{"compound": "TlKO", "space_group": "C2/m", "system": "uniaxial strain ∥ [100]: -0.8%", "method": "GW (G0W0@HSE06)", "theoretical Eg [eV]": 2.41}
{"compound": "Ge3P4", "space_group": "P-43m", "method": "OFR2", "theoretical Eg [eV]": 0.25}
{"compound": "C12H10Br2CdN2O4", "space_group": "P-1", "system": "lattice fixed to that of C12H10Cl2CdN2O4", "method": "DD-RSH-CAM", "theoretical Eg [eV]": 5.07}
{"compound": "SnHgCu2Te4", "space_group": "Fmm2", "method": "mBJ", "theoretical Eg [eV]": 0.00}
{"compound": "Al5Pt2Co2Rh", "space_group": "P4/mmm", "method": "HSE06", "theoretical Eg [eV]": 0.00}
{"compound": "Fe2Co7Pt3", "space_group": "Cm", "system": "on the lattice of Fe2Co7Ni3", "method": "HSE06", "theoretical Eg [eV]": 0.00}
{"compound": "Sr6TaO8", "space_group": "Fm-3m", "method": "WC", "theoretical Eg [eV]": 0.00}
{"compound": "Sn2Cu4Sr", "space_group": "I4/mcm", "method": "HISS", "theoretical Eg [eV]": 0.00}
{"compound": "ordered La2Os2Al0.5Ga0.5", "space_group": "C2", "method": "HSEsol", "theoretical Eg [eV]": 0.00}
{"compound": "Zr3GeP", "space_group": "Cmcm", "method": "HSE06", "theoretical Eg [eV]": 0.00}
{"compound": "N", "space_group": "P21", "system": "at 4 GPa", "method": "HSE06+D3(BJ)", "theoretical Eg [eV]": 8.44, "experiment": "N2 (Pa-3): optical gap 8.5 eV (film, 6 K, VUV absorption)"}
{"compound": "Sn2CuAu2Co", "space_group": "C2/m", "method": "PBEsol+DMFT", "theoretical Eg [eV]": 0.00}